Simulation summary

trigonal PbWS2Te2 [P3m1, #156]
functional: revTPSS
density of states within about 0.2 eV of the Fermi energy: 0.564 states/eV per atom

orthorhombic iron monoboride [Cmcm, #63]
functional: PBE
density of states within about 0.2 eV of the Fermi energy: 0.774 states/eV per atom
mean Fermi velocity ⟨v_F⟩: 2.814 10⁵ m/s
spin polarisation of the electronic states near the Fermi level: -44.25 %
highest spin moment of any atom: 1.447 μB
energy difference ΔE with respect to the Pnma phase: -2.52 meV/atom
lab value: FeB (Pnma): ordered moment = 1.1 μB (for Fe, 4 K, magnetisation)

Cu3Au-type VPt3
functional: LDA
density of states within about 0.2 eV of the Fermi energy: 1.149 states/eV per atom
mean Fermi velocity ⟨v_F⟩: 2.553 10⁵ m/s
spin polarisation of the electronic states near the Fermi level: 73.87 %
highest spin moment of any atom: 1.457 μB
lab value: VPt3 (phase not stated): ordered moment = 1 μB (for V, 1.7 K, atomically ordered)

tetragonal SrFeCO2 [P4/mmm, #123], +1.2% biaxial strain in the (100) plane
functional: PBEsol
density of states within about 0.2 eV of the Fermi energy: 0.385 states/eV per atom
spin polarisation of the electronic states near the Fermi level: -6.43 %
highest spin moment of any atom: 2.087 μB
elastic strain energy: 2.770 meV/atom
average in-plane stress (σ_xx + σ_yy)/2 (tensile > 0): 3.330 GPa

cubic RbKRhF6 (rubidium potassium rhodium fluoride) [F-43m, #216], +1.5% uniaxial strain along [001]
functional: PBEsol
density of states within about 0.2 eV of the Fermi energy: 0.801 states/eV per atom
spin polarisation of the electronic states near the Fermi level: -99.38 %
highest spin moment of any atom: 0.685 μB

orthorhombic SiWO4 [Cmmm, #65]
functional: RPBE
density of states within about 0.2 eV of the Fermi energy: 0.241 states/eV per atom

B1 chromium nitride
functional: PBEsol
remark: not the ground state
density of states within about 0.2 eV of the Fermi energy: 1.168 states/eV per atom
mean Fermi velocity ⟨v_F⟩: 2.490 10⁵ m/s
spin polarisation of the electronic states near the Fermi level: 56.08 %
G_VRH: 98.54 GPa
modulus of elasticity (Hill average): 255.8 GPa
C11: 442.1 GPa
lab value: Young's modulus = 400 GPa (298 K); CrN (Fm-3m): C11 = 540 GPa (film, X-ray diffraction strain analysis of a polycrystalline coating)

alpha-aluminum
functional: LAK
density of states within about 0.2 eV of the Fermi energy: 0.336 states/eV per atom
mean Fermi velocity ⟨v_F⟩: 15.64 10⁵ m/s
G_VRH: 48.29 GPa
modulus of elasticity (Hill average): 124.1 GPa
C11: 153.0 GPa
C12: 67.96 GPa
lab value: shear modulus = 25 GPa, Young's modulus = 70 GPa (bulk), C11 = 108.2 GPa (fcc), C12 = 62.6 GPa (single crystal, 293 K, ultrasonic)

R8 germanium [R-3, #148]
functional: GFN1-xTB (tight binding)
density of states within about 0.2 eV of the Fermi energy: 0.090 states/eV per atom
G_VRH: 33.97 GPa
modulus of elasticity (Hill average): 85.68 GPa
energy difference ΔE with respect to the P63/mmc phase: 148.7 meV/atom
VRH Poisson's ratio: 0.261
Vickers hardness H_V from an empirical formula: 5.130 GPa
lab value: Ge (Fd-3m): shear modulus = 52 GPa (300 K), Young's modulus = 132 GPa, Poisson's ratio = 0.28, microindentation hardness = 800 kgf/mm² (single crystal)

SnHg3Se3Te [P4mm]
functional: rev-vdW-DF2
density of states within about 0.2 eV of the Fermi energy: 0.358 states/eV per atom

tetragonal TiWRuAl2 intermetallic [I4mm, #107], +2% uniaxial strain along [100]
functional: PBEsol
density of states within about 0.2 eV of the Fermi energy: 0.748 states/eV per atom
uniaxial stress σ (positive in tension): 2.424 GPa

B2 AgMg
functional: SCAN
density of states within about 0.2 eV of the Fermi energy: 0.268 states/eV per atom
mean Fermi velocity ⟨v_F⟩: 13.50 10⁵ m/s
G_VRH: 37.10 GPa
modulus of elasticity (Hill average): 96.05 GPa
C11: 104.1 GPa
C12: 64.79 GPa
lab value: C11 = 83.8 GPa (single crystal, 300 K, ultrasonic pulse-echo), C12 = 56.35 GPa (beta', single crystal, 300 K)

tetragonal Ti2TaRu3 intermetallic [P4/mmm, #123]
functional: LDA
density of states within about 0.2 eV of the Fermi energy: 0.526 states/eV per atom

VS2 [Imma]
functional: PBE
density of states within about 0.2 eV of the Fermi energy: 0.318 states/eV per atom
spin polarisation of the electronic states near the Fermi level: 92.93 %
highest spin moment of any atom: 1.377 μB

BiRu2AlO6 [R3]
functional: PBE
density of states within about 0.2 eV of the Fermi energy: 0.920 states/eV per atom

ZnB4Sn [Pmmm]
functional: PBEsol
density of states within about 0.2 eV of the Fermi energy: 0.224 states/eV per atom

trigonal SiSn [P3m1, #156]
functional: PBEsol
density of states within about 0.2 eV of the Fermi energy: 0.176 states/eV per atom
G_VRH: 26.90 GPa
modulus of elasticity (Hill average): 69.79 GPa
C11: 89.53 GPa
C12: 42.66 GPa
C13: 33.34 GPa

hexagonal Pt2Si3 (platinum silicide) [P63/mmc, #194], -0.8% biaxial strain in the (0001) plane
functional: LAK
density of states within about 0.2 eV of the Fermi energy: 0.252 states/eV per atom

tetragonal W2AuAl5 intermetallic [P4/mmm, #123], +0.5% biaxial strain in the (001) plane
functional: optB88-vdW
remark: doubtful
density of states within about 0.2 eV of the Fermi energy: 0.191 states/eV per atom

Os2Se3Te [P3m1]
functional: LDA
density of states within about 0.2 eV of the Fermi energy: 0.777 states/eV per atom

NiAuSn8 [C222]
functional: PBEsol
density of states within about 0.2 eV of the Fermi energy: 0.423 states/eV per atom

tetragonal Au2ClBr [P4/mmm, #123]
functional: WC
remark: doubtful
density of states within about 0.2 eV of the Fermi energy: 0.243 states/eV per atom

monoclinic Na6ZnGa2 intermetallic [C2/m, #12], on the lattice of Na6ZnSn2
functional: PBEsol
density of states within about 0.2 eV of the Fermi energy: 0.538 states/eV per atom

gamma′-Fe4C [Pm-3m]
functional: PBE
density of states within about 0.2 eV of the Fermi energy: 1.039 states/eV per atom
spin polarisation of the electronic states near the Fermi level: -75.59 %
G_VRH: 45.87 GPa
modulus of elasticity (Hill average): 128.7 GPa
C11: 348.6 GPa
C12: 157.1 GPa

rhombohedral SnGe3 (tin germanide) [R3m, #160], -1% biaxial strain in the (0001) plane
functional: vdW-DF-C09
remark: doubtful: the k-mesh, or the interpolation on it, may be too coarse
density of states within about 0.2 eV of the Fermi energy: 0.053 states/eV per atom

RuCuAg [I4mm], +1% biaxial strain in the (110) plane
functional: PBEsol
density of states within about 0.2 eV of the Fermi energy: 0.883 states/eV per atom
mean Fermi velocity ⟨v_F⟩: 3.964 10⁵ m/s
elastic strain energy: 1.294 meV/atom
average in-plane stress (σ_xx + σ_yy)/2 (tensile > 0): 1.648 GPa

cubic TiNi4Al intermetallic [F-43m, #216]
functional: PBEsol
density of states within about 0.2 eV of the Fermi energy: 0.869 states/eV per atom

hexagonal VMoN2 (vanadium molybdenum nitride) [P-6m2, #187], on the lattice of NbMoN2
functional: RPBE
density of states within about 0.2 eV of the Fermi energy: 0.726 states/eV per atom

rhombohedral CdMnSSe [R3m, #160]
functional: PBE
remark: not the ground state; doubtful
density of states within about 0.2 eV of the Fermi energy: 0.126 states/eV per atom
spin polarisation of the electronic states near the Fermi level: 49.09 %

GeCuPF [P4/mmm]
functional: PBE+D3(BJ)
density of states within about 0.2 eV of the Fermi energy: 0.164 states/eV per atom
mean Fermi velocity ⟨v_F⟩: 10.85 10⁵ m/s

trigonal Mo6O (molybdenum oxide) [P-31m, #162], on the lattice of Ti6O
functional: WC
density of states within about 0.2 eV of the Fermi energy: 0.930 states/eV per atom

Ag4PdNiSn2 [Pm]
functional: PBEsol
density of states within about 0.2 eV of the Fermi energy: 0.435 states/eV per atom